First-principles data

Within r²SCAN, RbAg3O2 [No. 119] is found to have a mass density of 5.37 g/cm³ and a cohesive energy of 2.91 eV per atom.
Within GGA-PBE, RbNaFe2O4 [C2221] is found to have an average volume per atom of 16.0 Å3/atom.
Experimentally, KAg2PS4 (I-42m) has a volume of 22.56 Å³/atom (diffraction). Within GGA-PBE, KAg2PS4 [No. 121] is found to have an average volume per atom of 23.5 Å3/atom.
As measured, GeS (Pnma) has a density of 4.2 g/cm³ (orthorhombic, B16 type). orthorhombic GeS [No. 62] was studied in rev-vdW-DF2, where its mass density equals 4.07 g/cm³ and its ΔE vs. competing phases equals 24 meV atom⁻¹.